First-principles data

- SnCl$_3$ (space group C2/m, no. 12): r2SCAN+D3(BJ) computed bandgap energy 3.10 eV
- CsTiO6Br (space group P312): r2SCAN+D3(BJ) (remark: without LO-TO splitting) highest optical phonon frequency at Γ 688 cm^-1
- Zn$_8$SeTe$_7$ (space group P3m1, no. 156), (10$\bar{1}$0) biaxial strain, ε = -3%: PET-OMAD-S (machine-learned potential) (remark: without LO-TO splitting) highest optical phonon frequency at Γ 231 cm^-1
- Cd3Te2Cl2 (space group I213), on the lattice of Hg3Te2Cl2: r2SCAN (remark: without LO-TO splitting) highest optical phonon frequency at Γ 192 cm^-1
- MgCaSi (space group F$\bar{4}$3m, no. 216): PBEsol electron effective mass m* 0.34 m0
- Ga$_2$Ru$_4$Sc$_3$Hf$_3$ (space group I4/mmm, no. 139): r2SCAN+D3(BJ) electronic DOS in a window of about ±0.4 eV centered on the Fermi energy 0.277 states/eV per atom, energy relative to the composition-weighted average of Sc$_3$Ru$_2$Ga and Hf$_3$Ru$_2$Ga in their P4/mmm forms -63.25 meV per atom
- In$_2$SMoO$_8$ (space group Cmmm, no. 65): PBEsol average volume per atom 11.1 Å^3/atom
- MgSc$_2$Ba (space group Fm$\bar{3}$m, no. 225): SCAN electronic DOS in a window of about ±0.2 eV centered on the Fermi energy 2.044 states/eV per atom, mean Fermi velocity ⟨v$_F$⟩ 1.706 10⁵ m/s
- Cd$_6$S$_2$Te$_3$Se (space group Cm, no. 8): Stillinger-Weber (force field) isotropic aggregate V$_S$ 2.139 km s⁻¹, Debye temperature from elastic wave velocities 229.1 K
- CaAg2In (space group I4/mmm): optB88-vdW average volume per atom 21.8 Å^3/atom
- InGaNBi (space group P3m1, no. 156): rMS-RPBEl average volume per atom 22.7 Å^3/atom
- rutile-type IrO$_2$: SCAN+rVV10 electronic DOS in a window of about ±0.4 eV centered on the Fermi energy 0.457 states/eV per atom
- Sn$_3$Pb$_3$S$_4$Se$_2$ (space group P3m1, no. 156): LDA Hill shear modulus 35.49 GPa, Hill Young's modulus E$_H$ 89.25 GPa, elastic stiffness constant C$_{11}$ 108.2 GPa, elastic stiffness constant C$_{12}$ 30.99 GPa, elastic stiffness constant C$_{13}$ 46.56 GPa, elastic stiffness constant C$_{33}$ 87.11 GPa
- Na5F4Br (space group I4/m): PBEsol average volume per atom 15.5 Å^3/atom
- Ga$_2$Si$_2$O$_7$ (space group Fd$\bar{3}$m, no. 227): PBEsol (remark: doubtful) direction-averaged hole mass m$_h$ (harmonic mean) 1.481 m0
- Zr2PdPt3Al2 (space group P3m1): HSE06 heat of formation -1.26 eV per atom
- Ba2TiCuN (space group P4/mmm): vdW-DF-cx average volume per atom 25.5 Å^3/atom
- N (space group P-1): GW (G0W0 from r2SCAN) computed bandgap energy 13.49 eV; vs measured: N2 (Pa-3): optical gap 8.5 eV (film, 6 K, VUV absorption)
- TlYK$_2$I$_6$ (space group R3, no. 146): HSE06 computed E$_g$ (direct) 4.037 eV
- ReVSb$_4$ (space group Cm, no. 8): TM average volume per atom 20.1 Å^3/atom
- CaScSe2 (space group P4/mmm): LDA electronic DOS in a window of about ±0.2 eV centered on the Fermi energy 0.384 states/eV per atom, mean Fermi velocity ⟨v$_F$⟩ 5.986 10⁵ m/s, Hill shear modulus 47.33 GPa, Hill Young's modulus E$_H$ 117.3 GPa, elastic stiffness constant C$_{11}$ 132.4 GPa, elastic stiffness constant C$_{12}$ 73.78 GPa
- Bi$_3$AgO$_6$ (space group P2/m, no. 10): SevenNet-l3i5 (machine-learned potential) heat of formation -0.90 eV per atom
- SrZn2O3 (space group Cmmm): r2SCAN (remark: doubtful) direction-averaged hole mass m$_h$ (harmonic mean) 0.888 m0
- In2Al3P5 (space group I-4m2): TPSS direction-averaged hole mass m$_h$ (harmonic mean) 0.294 m0
- Al$_4$NP$_2$As (space group Pmm2, no. 25), ε_[001] = -0.5%, uniaxial: r2SCAN (remark: doubtful) relative permittivity ε$_r$ (electronic contribution, averaged over directions) 7.681, isotropically averaged refractive index n(λ → ∞) 2.771
- Al$_2$NP (space group P$\bar{4}$m2, no. 115): PBEsol computed E$_g$ (direct) 1.731 eV
- In$_5$Au (space group P4/mmm, no. 123): MS-B86bl electronic DOS in a window of about ±0.2 eV centered on the Fermi energy 0.405 states/eV per atom
- NiPd$_2$Sc$_3$ (space group P4/mmm, no. 123), ε_[110] = -2%, uniaxial: HSE06 (remark: doubtful) E$_{strained}$ − E$_{unstrained}$ 2.718 meV per atom
- BaPtZnIn (space group R3m), -0.75% uniaxial strain along [0001]: PBEsol lowest zone-center optical phonon frequency (negative if imaginary) 62.91 cm^-1
- Sr$_3$OS$_2$ (space group P$\bar{3}$m1, no. 164): PBEsol Debye temperature from elastic wave velocities 336.5 K
- Cs$_2$H$_2$FCl$_3$ (space group Fmm2, no. 42): AM05 computed E$_g$ (direct) 5.036 eV
- Au$_2$RhHf (space group P4/mmm, no. 123): HISS lowest zone-center optical phonon frequency (negative if imaginary) 72.69 cm^-1